First-principles data

[r2SCAN] Mn3Pt [Pm-3m]: density of states within about 0.4 eV of the Fermi energy = 0.631 states/eV per atom, spin polarization near the Fermi level = -49.22 %, highest spin moment of any atom = 4.038 μ_B; vs lab value: ordered moment = 3 μB (for Mn, give or take 0.3, at 77 K, by neutron diffraction, on a powder)
[SCAN] Mg4Mn4Sn2SiGe [Imm2]: density of states within about 0.4 eV of the Fermi energy = 0.465 states/eV per atom, spin polarization near the Fermi level = -22.21 %, highest spin moment of any atom = 3.655 μ_B
[LDA] Ti2Ag5Au [Cmmm]: density of states within about 0.4 eV of the Fermi energy = 1.050 states/eV per atom, spin polarization near the Fermi level = 8.49 %, highest spin moment of any atom = 0.357 μ_B
[BLYP] TiMo2Ni9 [Fmmm]: density of states within about 0.4 eV of the Fermi energy = 0.688 states/eV per atom
[PBEsol] Ru2PdPtO8 [Immm]: density of states within about 0.4 eV of the Fermi energy = 0.603 states/eV per atom, highest Γ-point phonon frequency of the simulation cell = 720.6 cm⁻¹
[optPBE-vdW] Cu3SbTe4 [P-43m]: density of states within about 0.4 eV of the Fermi energy = 0.525 states/eV per atom
[PBEsol] Ba2Ga3Si [P6/mmm]: density of states within about 0.4 eV of the Fermi energy = 0.515 states/eV per atom
[PBEsol] Ta6C5 [C2/m]: density of states within about 0.4 eV of the Fermi energy = 0.315 states/eV per atom, G_VRH = 187.3 GPa, E_Hill = 462.1 GPa, Poisson's ratio (Hill) = 0.234, polycrystalline longitudinal sound velocity = 6.062 km/s, transverse wave speed c_T in a polycrystalline solid = 3.574 km/s